Simulation summary

crystal & space group & system & method & remark & result & observed \\
\hline
NbLiO2 & P6_3/mmc & hydrogen interstitial (H_{i}) & r2SCAN, against HSE06's band edges & - & donor transition level below the conduction band minimum 0.86 eV; acceptor ionization energy 1.93 eV; depth of the defect's deepest level from the nearer band edge 0.86 eV & - \\
Ni16EuBa15O32 & Pmm2 & - & r2SCAN+U & - & formation energy from the elements -2.01 eV/atom & - \\
Cu3Lu3Sb4 & I-43d & elements: metals & r2SCAN+rVV10 & another defect is cheaper & formation energy of the most stable exchange antisite pair 4.62 eV & - \\
Cr6C5N & P-62m & - & r²SCAN & - & magnetic moment 0.00 Bohr magnetons per atom & - \\
Rb2Ba3Mo3Re2O20 & I-4 & - & r²SCAN & - & weighted surface energy γ̄ (Wulff shape) 0.18 J/m^2; fractional area of the dominant set of symmetry-equivalent faces on the Wulff polyhedron 66 %; particle flatness (Wulff model) 4.48; elongation of the equilibrium crystal habit 1; formation energy of a 5 nm nanoparticle -2.418 eV/atom & - \\
Li2Ir2Zn3Ga & Pn-3m & (111) surface & r²SCAN & - & E_surf 1.20 J/m^2 & - \\
ZnO & F-43m & - & r²SCAN & - & ρ 5.73 g/cm³; E_compound − E_competing phases 9 meV atom⁻¹; cohesive energy 3.78 eV/atom & ZnO (P63mc): density = 5.66 g/cm³ (300 K), cohesive energy = 728.18 kJ/mol (enthalpy of atomisation at 298.15 K) \\
Ag5Ga6O12 & Pmmn & - & r²SCAN & - & formation energy from the elements -1.42 eV/atom & - \\
Zr4Ba6O13 & P4/mmm & - & r²SCAN & - & ρ 5.87 g/cm³; E_compound − E_competing phases 19 meV atom⁻¹; cohesive energy 6.48 eV/atom; density of states at the Fermi energy 0.06 per eV per atom & - \\
Tl2WO4 & C2 & - & r²SCAN & - & G 10 GPa; Young's modulus 27 GPa & - \\
GdYSc3GaO6(O2)3 & P1 & - & r²SCAN & the magnetic order is undecided & magnetic moment 0.39 Bohr magnetons per atom & - \\
AlZnNi6 & Fm-3m & - & r²SCAN & - & calculated bandgap energy 0.00 eV & - \\
AlYSr2Li4SiN6 & Cm & - & DD-RSH-CAM with spin-orbit coupling & - & calculated difference between the lowest direct and fundamental band gaps (E_dir − E_g) in DD-RSH-CAM 0.00 eV & - \\
Al2Zn2Ir5NaAs & P4/nmm & - & r²SCAN & - & magnetic moment 0.00 Bohr magnetons per atom & - \\
MoW3Se8 & P-6m2 & - & HSE06+D3 & - & magnetic moment 0.00 Bohr magnetons per atom & - \\
Li6WO6 & R-3 & - & GGA-PBEsol & - & G 45 GPa; Young's modulus 112 GPa & - \\
BiZn23GaCr7N32 & Cm & - & r²SCAN & - & volume 11.5 Å³ per atom & - \\
Cu12Si & Im-3 & - & r²SCAN & - & magnetic moment 0.00 Bohr magnetons per atom & - \\
Sc7LuLa8SbAsSe12S8Br2 & P1 & - & r²SCAN & - & volume 25.5 Å³ per atom & - \\
SiS2 & P4_2/nmc & substitutional phosphorus on the sulfur site (P_{S}) & the study of a defect (r2SCAN+rVV10, against HSE06's band edges) & - & defect formation energy at mid-gap under the most favorable growth conditions 0.89 eV & - \\
VBO4 & P2_1 & - & r²SCAN & - & formation energy from the elements -2.49 eV/atom & - \\
GeS & P-42_1m & - & r²SCAN & - & ρ 3.61 g/cm³; cohesive energy 3.61 eV/atom & GeS (Pnma): cohesive energy = 715 kJ/mol (heats of formation); GeS (amorphous): density = 3.31 g/cm³ \\
Y2C2Te(011) surface & Pnma & - & r2SCAN+rVV10 & - & E_surf 1.15 J/m^2 & - \\
Ba4Hf3O9F2 & P4/nmm & - & r2SCAN+rVV10 & - & formation energy from the elements -3.78 eV/atom & - \\
TiO(SO4)·H2O & P2_12_12_1 & - & r²SCAN & - & ρ 2.73 g/cm³; E_compound − E_competing phases -9 meV atom⁻¹; cohesive energy 4.82 eV/atom & density = 2.71 g/cm³ (orthorhombic) \\
Ge2Nb7N6 & P-6m2 & - & r²SCAN & - & formation energy from the elements -1.02 eV/atom & - \\
Ba3V2S8 & C2/c & - & HSE & - & calculated minimum vertical gap between the valence and conduction bands 2.14 eV; calculated E_gap with SO coupling 2.14 eV & - \\
W2Si & P4/nmm & - & vdW-DF-cx & - & ρ 14.99 g/cm³; E_compound − E_competing phases 14 meV atom⁻¹; density of states at the Fermi energy 0.24 per eV per atom & - \\
GaZnLuO4 & P2/m & - & HSE & - & calculated minimum vertical gap between the valence and conduction bands 4.09 eV; ρ 7.39 g/cm³; E_compound − E_competing phases 30 meV atom⁻¹ & - \\
CuBe7Zn4 & P-3m1 & - & r²SCAN & - & bulk modulus 122 GPa & - \\
V2CrScO6 & R3 & - & HSE & - & largest atomic magnetic moment 2.45 μ_B; μ_0M 0.00 T; energy gain of the FM state over the most stable alternative spin configuration -9 meV per magnetic atom & - \\
WC-type NbN & - & - & GGA-PBEsol & - & G 226 GPa; Young's modulus 555 GPa & NbN (hexagonal epsilon-NbN, P63/mmc): shear modulus = 200.5 GPa (ceramic, 300 K, ultrasonic interferometry); NbN (hexagonal): Young's modulus = 480 GPa \\